Calculated properties

| formula | space group | system | observed | method | remark | result |
|---|---|---|---|---|---|---|
| copper germanium selenide (Cu2GeSe3) | Cc, no. 9 | (010)-oriented surface, 17.9 Å film | - | PBEsol+D3(BJ) | doubtful: it includes the strain energy of another functional's geometry | surface energy 0.76 J/m2 |
| ordered Si2.5Ge1.5C | Cm, no. 8 | - | - | DFT-LDA | doubtful: it includes the strain energy of another functional's geometry | formation energy 0.24 eV/atom |
| TiGaCl6 | R3 | sheet, 1 layer | - | DFT-LDA | - | net magnetic moment 0.12 μB/atom |
| hP12-WB2 | P63/mmc | - | a = 2.984, c = 13.886 Å (polycrystal, powder XRD) | GGA-PBE | - | lattice constant a 3.019 Å; lattice constant c 14.06 Å |
| zinc-blende boron phosphide | - | V_B^{0} center, 32-atom cell | undoped BP (F-43m): band gap 2.0 eV (300 K) | GGA-PBEsol | - | calculated widest gap near the Fermi level 0.475 eV; calculated gap between filled and empty levels 0.000 eV |
| ZrSnS4 | P2/m, no. 10 | two-dimensional structure, 2 layers | - | PBE+D3(BJ) | doubtful: the gap is so narrow that the bands may be inverted | mean electron effective mass 0.36 m_e |
| (010) Pb4SnSe5 surface | R-3m, no. 166 | 8.6 Å film | - | LAK | - | calculated smallest direct gap 1.178 eV |
| (100) Y2BiO2 surface | I4/mmm, no. 139 | 5.8 Å film | - | DFT-LDA | doubtful | density of states within about 0.2 eV of the Fermi level 0.258 states/eV per atom |
| Sn3S3Te2Se | - | two-dimensional structure | - | GGA-PBE | doubtful: the cell and its end members may not have kept one structure | energy of mixing from SnSSe and SnSTe as such sheets -0.168 meV/atom |
| (11-20) ordered ZnS0.5Se0.5 surface | R3m, no. 160 | 7.8 Å film | - | PBE+D3(BJ) | doubtful: it includes the strain energy of another functional's geometry | surface energy 0.58 J/m2 |
| ordered ZnSe0.5Te0.5 | R3m, no. 160 | - | - | PET-MAD-S 1.6 (machine-learned potential) | - | volume 25.6 Å³/atom |
| ordered GeTe0.5S0.5 | Pm, no. 6 | - | - | GGA-PBE | - | highest zone-centre vibration of the computed cell 259.9 cm⁻¹; energy of mixing from GeTe and GeS in the R3m structure 36.46 meV/atom |